Simulation summary

- Mo5RuRhAl in Pmm2, #25: HISS (remark: doubtful) density of states within about 0.2 eV of the Fermi energy 0.291 states/eV per atom
- CdPd2Cu in Fm-3m, #225: r2SCAN+rVV10 density of states within about 0.2 eV of the Fermi energy 0.213 states/eV per atom, ⟨v_F⟩ 8.817 10⁵ m/s
- Sc2P in P4/nmm, #129: optB86b-vdW density of states within about 0.2 eV of the Fermi energy 0.751 states/eV per atom
- RhCuAl2 in P63mc: r²SCAN density of states within about 0.2 eV of the Fermi energy 0.362 states/eV per atom
- PbSiGe2 in C2/m, #12, uniaxial strain ∥ [010]: +3%: HSEsol density of states within about 0.2 eV of the Fermi energy 0.022 states/eV per atom
- MgPt2Zn3 in P6/mmm: HSE density of states within about 0.2 eV of the Fermi energy 0.295 states/eV per atom
- Ca2AuB in R3m, #160: HSE density of states within about 0.2 eV of the Fermi energy 0.540 states/eV per atom, ⟨v_F⟩ 4.782 10⁵ m/s
- LaNi2In in R-3m, #166: HSE12s+SOC density of states within about 0.2 eV of the Fermi energy 0.540 states/eV per atom, ⟨v_F⟩ 5.178 10⁵ m/s
- ZrAs (zirconium monoarsenide) in P63mc, #186: LDA density of states within about 0.2 eV of the Fermi energy 1.725 states/eV per atom, ⟨v_F⟩ 1.674 10⁵ m/s, energy per atom referenced to the P63/mmc structure 900.0 meV atom⁻¹
- TaPd in P4/mmm, #123: GGA-PBEsol density of states within about 0.2 eV of the Fermi energy 0.745 states/eV per atom, ⟨v_F⟩ 5.417 10⁵ m/s, G_Hill 86.86 GPa, VRH-averaged elastic modulus E 231.4 GPa, elastic stiffness coefficient c11 413.6 GPa, elastic stiffness coefficient c12 108.7 GPa
- InGa4P2Bi3 in I-4m2, #119: LDA density of states within about 0.2 eV of the Fermi energy 0.087 states/eV per atom
- TiRh3 in Pm-3m: HSE density of states within about 0.2 eV of the Fermi energy 0.595 states/eV per atom, ⟨v_F⟩ 5.543 10⁵ m/s
- Au2NiIn in I4/mmm, #139, in the Au2AgIn lattice: GGA-PBEsol density of states within about 0.2 eV of the Fermi energy 0.558 states/eV per atom, ⟨v_F⟩ 7.056 10⁵ m/s, largest local magnetic moment (spin contribution) 0.000 μB, Drude plasma energy ħω_p averaged over directions 6.632 eV, unscreened plasma energy in the basal plane 6.599 eV, intraband plasma energy for polarisation parallel to the c axis 6.699 eV
- Ni3ZnC in Pm-3m: SCAN density of states within about 0.2 eV of the Fermi energy 0.912 states/eV per atom
- LaRhP in I41md, #109, uniaxial strain ∥ [110]: -1.6%: HISS+SOC density of states within about 0.2 eV of the Fermi energy 0.359 states/eV per atom, E(ε) − E(0) 2.173 meV atom⁻¹, uniaxial tensile stress (negative in compression) -2.171 GPa
- MnRh2Al3 in P4/mmm, #123, (001) plane strained biaxially by -1.5%: optB88-vdW density of states within about 0.2 eV of the Fermi energy 0.309 states/eV per atom, DOS spin polarization near E_F -10.88 %, largest local magnetic moment (spin contribution) 2.389 μB
- BaCu2Al in R-3m, #166, uniaxial strain ∥ [0001]: +2.25%: r2SCAN+D3(BJ) density of states within about 0.2 eV of the Fermi energy 0.468 states/eV per atom, ⟨v_F⟩ 6.221 10⁵ m/s
- NbPd2Al in P4/mmm: HSE density of states within about 0.2 eV of the Fermi energy 0.484 states/eV per atom, ⟨v_F⟩ 5.650 10⁵ m/s, G_Hill 73.59 GPa, VRH-averaged elastic modulus E 195.4 GPa, elastic stiffness coefficient c11 273.7 GPa, elastic stiffness coefficient c12 121.3 GPa
- CuNiSb in P4/nmm, #129, in the RhNiSb lattice: LDA (VWN) density of states within about 0.2 eV of the Fermi energy 0.648 states/eV per atom
- Zn4NiAu in P4/mmm, #123: LDA (VWN) density of states within about 0.2 eV of the Fermi energy 0.297 states/eV per atom
- CrC2 in P6/mmm, #191, in the CrB2 lattice: r²SCAN density of states within about 0.2 eV of the Fermi energy 0.362 states/eV per atom, ⟨v_F⟩ 5.591 10⁵ m/s, DOS spin polarization near E_F 9.02 %, largest local magnetic moment (spin contribution) 2.779 μB
- SrCaAuAg in Amm2: GGA-PBEsol density of states within about 0.2 eV of the Fermi energy 0.582 states/eV per atom, ⟨v_F⟩ 4.890 10⁵ m/s, G_Hill 17.96 GPa, VRH-averaged elastic modulus E 47.02 GPa, Drude plasma energy ħω_p averaged over directions 4.332 eV, ρ_0λ averaged over transport directions 15.70 10⁻¹⁶ Ω m²
- ZrTiZn4 in F-43m, #216: GGA-PBEsol density of states within about 0.2 eV of the Fermi energy 0.720 states/eV per atom, DOS spin polarization near E_F -30.00 %, G_Hill 67.53 GPa, VRH-averaged elastic modulus E 170.4 GPa, elastic stiffness coefficient c11 205.8 GPa, elastic stiffness coefficient c12 76.14 GPa
- Ag5Se in P-62m, #189: r²SCAN density of states within about 0.2 eV of the Fermi energy 0.190 states/eV per atom, Drude plasma energy ħω_p averaged over directions 3.873 eV, unscreened plasma energy in the basal plane 3.366 eV, intraband plasma energy for polarisation parallel to the c axis 4.727 eV, ρ_0λ averaged over transport directions 25.89 10⁻¹⁶ Ω m², basal-plane resistivity scaling figure of merit (ρ_0λ) 34.58 10⁻¹⁶ Ω m²
- D019 Fe3Sn in P63/mmc, #194: HSE12s (remark: doubtful: the cells may be in different spin or electronic states, so their differences needn't come from the stated change) density of states within about 0.2 eV of the Fermi energy 0.367 states/eV per atom, DOS spin polarization near E_F -42.11 %, largest local magnetic moment (spin contribution) 3.296 μB [experiment: ordered moment 2.27 μB (single crystal, for Fe, 2 K, SQUID saturation magnetisation per Fe)]
- Mg4CuTl in I422, #97: GGA-PBEsol density of states within about 0.2 eV of the Fermi energy 0.391 states/eV per atom
- Cu3AuSn2 in P-3m1, #164: r²SCAN density of states within about 0.2 eV of the Fermi energy 0.337 states/eV per atom, Drude plasma energy ħω_p averaged over directions 7.069 eV, unscreened plasma energy in the basal plane 7.185 eV, intraband plasma energy for polarisation parallel to the c axis 6.832 eV, ρ_0λ averaged over transport directions 9.687 10⁻¹⁶ Ω m², basal-plane resistivity scaling figure of merit (ρ_0λ) 9.420 10⁻¹⁶ Ω m²
- Ni5Al3 in Im-3m, #229: r²SCAN density of states within about 0.2 eV of the Fermi energy 0.571 states/eV per atom
- SnTe2 (tin ditelluride) in P63/mmc, #194, in the TiTe2 lattice: r2SCAN+rVV10+SOC density of states within about 0.2 eV of the Fermi energy 0.688 states/eV per atom
- AuSn2 in Pnnm, #58: AM05 density of states within about 0.2 eV of the Fermi energy 0.329 states/eV per atom
- Y2NiZn in P4/mmm, #123: HISS density of states within about 0.2 eV of the Fermi energy 0.433 states/eV per atom
- LaPtSi in I41md, #109, (001) plane strained biaxially by -1%: vdW-DF-cx density of states within about 0.2 eV of the Fermi energy 0.628 states/eV per atom, E(ε) − E(0) 2.146 meV atom⁻¹, average of the two in-plane principal stresses (tension taken as positive) -1.542 GPa